DFT-LDA gives wurtzite GaN a GH of 109.8 GPa, a modulus of elasticity (Hill average) of 278.2 GPa, an elastic tensor component C11 of 356.2 GPa, an elastic tensor component C12 of 135.7 GPa and an elastic tensor component C13 of 100.4 GPa. Experiment gives it a shear modulus of 123 GPa (isotropic average of measured elastic constants), a Young's modulus of 308 GPa (single crystal), a C11 of 390 GPa (single crystal, 300 K), a C12 of 145 GPa (wurtzite, single crystal, bulk) and a C13 of 110 GPa (wurtzite, 298 K).
PET-OMAD-S+D3(BJ) (machine-learned potential) gives tetragonal In₃AlP₄ (#115) a compression modulus of 74 GPa.
PET-MAD-S 1.6 (machine-learned potential) predicts that orthorhombic InTlTe (#62) (remark: doubtful: it relaxed to a cell whose proportions differ from the given one's by over 8%) has a lowest zone-center optical phonon frequency (negative if imaginary) of -32.45 cm-1.
PBE0 gives trigonal C₅Si (#156) a theoretical Eg^dir of 5.076 eV.
MACE-MPA-0 (machine-learned potential) predicts that tetragonal BaCaTiO₄ (#107) (+1.6% isotropic strain within the (100) plane) has a mean atomic volume of 15 Å^3/atom.
PET-MAD-S 1.6+D3(BJ) (machine-learned potential) gives rhombohedral Y₂ScInN₄ (#166) (+1% isotropic strain within the (101̄0) plane) a strain energy per atom of 3.032 meV/atom and an average of the two in-plane principal stresses (tension taken as positive) of 3.591 GPa.
DFT (PBE) gives α-Si₃N₄ (#159) (remark: doubtful: it includes the strain energy of another functional's geometry) a formation energy per atom of -1.1 eV atom⁻¹. As measured, it has a formation enthalpy of -828.9 kJ/mol (α).
PBE0@PBE predicts that orthorhombic AgGaSeS (#24) (-3% isotropic strain within the (001) plane) has a theoretical Eg^dir of 2.522 eV. Experiment gives AgGaSeS (alloy, I-42d) a band gap of 2.33 eV (nanostructure, UV-vis absorption edge extrapolation).
EAM (force field) gives tetragonal TiTaW₂Mo₄ (#123) a GH of 108.7 GPa, a modulus of elasticity (Hill average) of 285.2 GPa, an elastic tensor component C11 of 401.8 GPa, an elastic tensor component C12 of 172.1 GPa, an elastic tensor component C13 of 185.2 GPa and an elastic tensor component C33 of 385.3 GPa.
DFT (PBE) gives hexagonal ZnTe (#186) (+1.5% axial strain in the [112̄0] direction) a mean atomic volume of 31 Å^3/atom. As measured, unstrained ZnTe (F-43m) has a volume of 28.22 Å³/atom (diffraction).
PET-OMAD-S (machine-learned potential) gives hexagonal In₂GaAlS₆ (#187) (pressurized to 2 GPa) a lowest zone-center optical phonon frequency (negative if imaginary) of -131.3 cm-1.
HSE06@PBE gives rutile SnO2 (P42/mnm) a theoretical Eg^dir of 2.346 eV. In experiments on SnO2 (P42/mnm), the band gap is 3.6 eV (300 K, optical).